DFT results

ZrMnSi (Pnma), (112) surface by r²SCAN -> γ_surf 2.00 J m⁻²
CuHgTe2(101) surface (I-42d) by r²SCAN -> γ_surf 0.31 J m⁻²
RbSrBr3 (Cmcm) by r2SCAN+rVV10 -> enthalpy of formation -2.26 eV atom⁻¹
PbFCl-type zirconium oxide sulfide by r²SCAN -> density 5.60 g/cm3, E_hull (compound itself excluded from the hull) 29 meV/atom, atomization energy per atom 6.60 eV atom⁻¹; vs lab value: ZrOS (cubic, P213): density 4.87 g/cm³
Mg2P3Sr2 (C2/m) by HSE06 -> computed E_gap 1.10 eV
FeMg3O4 (C2/m), gap: HSE06, wavelength: 589, thickness: 500 by r2SCAN+U -> computed Kane parameter Ep for the transition across the lowest direct bandgap 0.00 eV
ScP3O9 (scandium metaphosphate) (Cc) by HSE06 -> computed E_gap 7.42 eV
Al4MnPt2 (R-3m) by r²SCAN -> enthalpy of formation -0.89 eV atom⁻¹
Fe2O7Ti2 (C2/m) by r2SCAN+U -> shear modulus G 51 GPa, E 138 GPa
Cu2GeTeSe2 (Imm2) by r²SCAN -> density 5.79 g/cm3, E_hull (compound itself excluded from the hull) 11 meV/atom, atomization energy per atom 3.40 eV atom⁻¹
melilite-type Ba2CoGe2O7 by r2SCAN+U -> magnetization M 0.00 μ_B/atom; vs lab value: saturation moment per atom 0.2583 μB (in a saturating field, along c, 0.5 K, pulsed-field magnetization)
AlFeMn7Ta3 (P3m1) by r²SCAN -> enthalpy of formation -0.08 eV atom⁻¹